| crystal | symmetry | theory | remark | result | measured |
|---|---|---|---|---|---|
| B2OsRu | Imm2, #44 | r²SCAN | - | energy of formation -0.32 eV/atom | - |
| BaI2 | Fm-3m, #225 | r²SCAN+rVV10 | without LO-TO splitting | top optical phonon 82 cm-1 | - |
| YSe2S | Cmcm | r²SCAN+rVV10 | - | net moment 0.00 μB/atom | - |
| AlCl5Li2 | P21, #4 | r²SCAN+rVV10 | - | calculated band gap 5.77 eV | - |
| InIrRuTi | R-3m, #166 | r²SCAN | - | net moment 0.00 μB/atom | - |
| FHg | I4/mmm, #139 | rev-vdW-DF2 | - | volume 19.0 Å³/atom | volume 18.25 Å³/atom (diffraction) |
| Li2O6SnTe | R3, #146 | r²SCAN | - | electron mass in the lightest direction 0.40 mₑ; electron mass in the heaviest direction 0.55 mₑ; density-of-states mass of the electrons 0.48 mₑ; electrons' distance to the next band at their edge 4.80 eV; electrons' least distance to the next band, among the states near their edge 4.65 eV; hole mass in the lightest direction 3.48 mₑ | - |
| Na2TiN2 | Ibam | r²SCAN | - | net moment 0.00 μB/atom | - |
| PtSSn | P213, #198 | r²SCAN+rVV10 | - | hole mass in the heaviest direction 0.38 mₑ; holes' distance to the next band at their edge 0.63 eV; electrons' least distance to the next band, among the states near their edge 0.07 eV; holes' least distance to the next band, among the states near their edge 0.26 eV; distance from the electrons' edge to the other spin's 0.00 eV; distance from the holes' edge to the other spin's 0.00 eV | - |
| H4Li4Pd | P4/nmm, #129 | r²SCAN | - | energy of formation -0.46 eV/atom | - |
| AuK2 | Fd-3m, #227 | PBE | - | energy of formation -0.19 eV/atom | - |
| BaO3Ti | R3m, #160 | DD-r²SCANH with spin-orbit coupling | - | calculated band gap 5.91 eV | BaO3Ti (tetragonal, P4mm): band gap 3.3 eV |
| AsBiTh | P4/nmm, #129 | r²SCAN+rVV10 | - | volume 27.8 Å³/atom | - |
| LiAlH4 | I-4 | HSE06 | - | calculated band gap 6.40 eV | - |
| BaGa2InTl | I-4m2, #119 | PBEsol | - | energy of formation -0.39 eV/atom | - |
| BaBr2F4Pb2 | I4/mmm, #139 | r²SCAN+rVV10 | - | volume 21.0 Å³/atom | - |